DFT (r2SCAN) predicts that tetragonal La2Ti2O3Se2 [#139] has a volume per atom of 17.6 Å^3/atom.
DFT (r2SCAN) predicts that tetragonal lutetium zirconium cobalt boride (LuZrCo4B4) [#123] has a G-modulus of 143 GPa and an elastic modulus of 339 GPa.
hybrid DFT (HSE06) gives orthorhombic barium silver lead sulfide (BaAg2PbS4) [#23] a calculated minimum direct band gap of 1.04 eV, a theoretical density of 5.43 g/cm^3 and an energy relative to competing phases of 66 meV atom⁻¹.
DFT (r2SCAN) predicts that tetragonal intermetallic CoRh2Zn [#123] has a ΔH_f of -0.23 eV atom⁻¹.
DFT (r2SCAN) predicts that tetragonal lithium aluminum sulfide (LiAlS2) [#96] has a calculated bandgap of 4.27 eV.
HSEsol gives orthorhombic thallium lead iodide (TlPbI3) [#63] a calculated bandgap of 2.68 eV. When it is measured, the optical gap is 2.17 eV (at an unstated temperature, by optical absorption, on a single crystal).
r2SCAN+rVV10 gives Na2Ir(OH)6 [P-1] a maximum atomic magnetic moment μ_max of 0.50 μ_B, a saturation magnetization of 0.00 T and an energy advantage of parallel spin alignment over the best alternative arrangement of -1 meV per magnetic atom.
DFT (r2SCAN) gives BiThTe [P4/nmm] a volume per atom of 31.6 Å^3/atom.
r2SCAN+rVV10 predicts that rhombohedral Bi3AlTeCl4 [#166] has a volume per atom of 33.3 Å^3/atom.
r2SCAN+rVV10 predicts that orthorhombic rhenium chloride (ReCl5) [#20] has a theoretical density of 4.25 g/cm^3, an energy relative to competing phases of 19 meV atom⁻¹ and an E_coh of 3.26 eV atom⁻¹. As measured, ReCl5 (P21/c) has a density of 3.98 g/cm³.
r2SCAN+rVV10 gives orthorhombic KIBr2 [#62] a volume per atom of 34.0 Å^3/atom.
DFT (r2SCAN) gives AgMnCrO4 [Imma] a net spin moment of 0.86 μ_B/atom.
DFT (r2SCAN) gives hexagonal intermetallic ReNi2 [#194] a net spin moment of 0.40 μ_B/atom.
r2SCAN+rVV10 predicts that U2O3Cl4 [C2/m] has a maximum atomic magnetic moment μ_max of 0.91 μ_B, a saturation magnetization of 0.00 T and an energy advantage of parallel spin alignment over the best alternative arrangement of -10 meV per magnetic atom.
DFT-PBE gives Nb2FePdSn2 [I-42d] a ΔH_f of -0.26 eV atom⁻¹.
r2SCAN+rVV10 predicts that La2Te3 [R-3c] has a ΔH_f of -1.81 eV atom⁻¹. Experimentally, La2Te3 (I-43d) has a formation enthalpy of -784.9 kJ/mol.